rVV10 gives C12H16Cl2CuN4O2 [P-1] a heat of formation of -0.25 eV per atom.

LDA predicts that Mn2AgSnS4 [I-42m] (remark: doubtful: it includes the strain energy of another functional's geometry) has a heat of formation of -0.32 eV per atom.

HSE06 gives Pd7Ag [Fm-3m] an incompressibility of 160 GPa.

PBEsol gives orthorhombic SrCuO2 (-3.6% uniaxial deformation along [001]) a near-Fermi-level density of states (DOS, window half-width ≈ 0.2 eV) of 0.175 states/eV per atom, an E_strained − E_unstrained of 12.08 meV per atom and a uniaxial stress (tension positive) of -7.575 GPa.

OFR2 predicts that V2MoS4Se2 [P3m1] has a magnetization M of 0.20 Bohr magnetons per atom.

r2SCAN gives Cu2Sb-type MnAlGe (remark: doubtful) a V/N of 14.8 Å³/atom. In the lab, it shows a volume of 15.15 Å³/atom (diffraction).

PBEsol gives LaAgInGa2 [Imm2] a V/N of 21.6 Å³/atom.

HSE06+D3 predicts that BiNO2F6 [Cmmm] has a calculated band gap Eg of 5.26 eV.

HSE06 gives NaAgZnSnS4 [I-4] ((100) in-plane biaxial strain of +3%, no out-of-plane cell relaxation) an average distance from each atom to its closest neighbor of 2.492 Å, a smallest first-neighbour distance of zinc of 2.413 Å and a distance from Zn to its farthest first-shell neighbor of 2.415 Å.

vdW-DF-cx predicts that Zr3Se [Cmcm] has a heat of formation of -0.74 eV per atom.

PBEsol+D3(BJ) gives AlGaPSb [Pm] (remark: doubtful: it includes the strain energy of another functional's geometry) a heat of formation of -0.18 eV per atom.

HSE06 predicts that Rh3Ni5 [I-4m2] has a near-Fermi-level density of states (DOS, window half-width ≈ 0.2 eV) of 0.356 states/eV per atom, a spin polarization near the Fermi level of -61.24 % and a maximum site-projected spin moment of 1.132 Bohr magnetons.

HSE12s predicts that NbRhAu [I4mm] has a calculated band gap Eg of 0.00 eV.

HISS predicts that C14H24Si2 [C2/m] has a calculated min. direct gap of 6.143 eV and a hole conductivity effective mass (directional harmonic mean) of 2.984 mₑ.

r2SCAN gives MoWIr4Al2 [P4/mmm] (using the MoWIr4Ga2 cell parameters) an average distance from each atom to its closest neighbor of 2.647 Å and a mean Al-site bond distance (CN = 12) of 2.684 Å.

HSE06 gives Cd2AlNS2 [Cmc21] a conduction-band effective mass of 0.21 mₑ.